Simulation summary

GaAl$_4$N$_2$P$_3$ in I-4m2, under biaxial strain of -3.6% in the (001) plane / DFT (PBEsol) / V/N 15 Å³/atom
delafossite ScCuO$_2$ in R-3m, -2.4% [1-100] uniaxial strain / SevenNet-0 (machine-learned potential) / V/N 13 Å³/atom; vs observed: unstrained ScCuO2 (R-3m): volume = 12.75 Å³/atom (diffraction)
BeMn$_4$Se$_2$Te$_3$ in Cm / SevenNet-l3i5 (machine-learned potential) (remark: not the ground state) / V/N 28 Å³/atom
AlN in Fm-3m, +1.2% biaxial strain in the (001) plane / DFT (r2SCAN) / V/N 8 Å³/atom; vs observed: unstrained AlN (P63mc): volume = 10.43 Å³/atom (diffraction)
K$_2$TaNbO$_6$ in Imm2, under biaxial strain of -1% in the (010) plane / MACE-MPA-0 (machine-learned potential) / V/N 13 Å³/atom
YNbSe$_4$ in C2/c / hybrid DFT (HSE06) / V/N 25 Å³/atom
MgBiSbF$_{12}$ in P1 / r2SCAN+rVV10 / V/N 13 Å³/atom
In$_2$GaBAs$_4$ in Pmm2 / r2SCAN+rVV10 / V/N 23 Å³/atom
BiInSe$_2$ in R3m / hybrid DFT (HSE06) / V/N 30 Å³/atom
CsRbTeF$_6$ in P3, under biaxial strain of +0.5% in the (0001) plane / DFT (PBEsol) / V/N 19 Å³/atom
BaCa$_4$Cd in P4/mmm, under biaxial strain of -1.5% in the (001) plane / DFT (PBEsol) / V/N 38 Å³/atom
K$_2$YBiS$_4$ in P2/m, +0.75% [100] uniaxial strain / PET-OMAD-S (machine-learned potential) / V/N 26 Å³/atom
SrZn$_2$Ga$_3$ in P6/mmm / DFT (PBEsol) / V/N 19 Å³/atom
RuRh$_2$ in P-3m1 / DFT (LDA) / V/N 13 Å³/atom
BeZnTe$_2$ in R3m / DFT (r2SCAN) / V/N 26 Å³/atom
L21 MnCo$_2$Ge, -0.8% [111] uniaxial strain / DFT (r2SCAN) / V/N 11 Å³/atom
V$_3$GaO$_8$ in Cm, -1.2% [010] uniaxial strain / r2SCANh / V/N 11 Å³/atom
SrLa in P-3m1 / hybrid DFT (HSE06) / V/N 47 Å³/atom
TiAu$_4$Ag in C2/m / DFT (PBEsol) / V/N 17 Å³/atom
TaFePtPd in I-4m2 / DFT (LDA) / V/N 14 Å³/atom
Hf3NbC4 in Cmmm / r2SCAN+rVV10 / V/N 12 Å³/atom
Rb$_2$Na$_2$MgZn$_3$As$_4$ in Fmm2, external pressure of 3 GPa / BEEF-vdW / V/N 24 Å³/atom
TiVN in P3m1 / r2SCAN+SOC / V/N 11 Å³/atom
Ta3Pb in P4/mmm / PET-OMAD-S (machine-learned potential) / V/N 19 Å³/atom